compound & space group & theory & remark & result & measured \\
\hline
RbLi2YF6 & Pmn21 & r²SCAN & - & calculated least direct gap 8.11 eV & - \\
rubidium niobate & Cmcm & r²SCAN & - & volume 25 Å³/atom & RbNbO3 (P-1): volume 17.27 Å³/atom (diffraction) \\
lutetium oxybromide & R$\bar{3}$m & r2SCAN+rVV10 & - & volume 20 Å³/atom & LuOBr (P4/nmm): volume 19.73 Å³/atom (293 K, diffraction) \\
Tl2TeO6 & P-31m & r²SCAN & - & net magnetic moment 0.0 μB/atom & - \\
TlCu$_3$S$_8$ & R$\bar{3}$ & r2SCAN+rVV10 & - & formation energy -0.2 eV/atom & - \\
LaY$_2$GaO$_6$ & P2$_1$ & r²SCAN & - & density 5.57 g/cm³; energy above competing phases 29 meV/atom; cohesive energy 6.60 eV/atom & - \\
La$_2$MgZrO$_6$ & R$\bar{3}$ & the RPA on formation and cohesion (on PBEsol's orbitals) & from hcp Zr & formation energy by the RPA -3.50 eV per atom & - \\
NaTaNi$_2$Sb$_2$ & I$\bar{4}$2d & r²SCAN & - & density 8.54 g/cm³; energy above competing phases 22 meV/atom; cohesive energy 4.25 eV/atom & - \\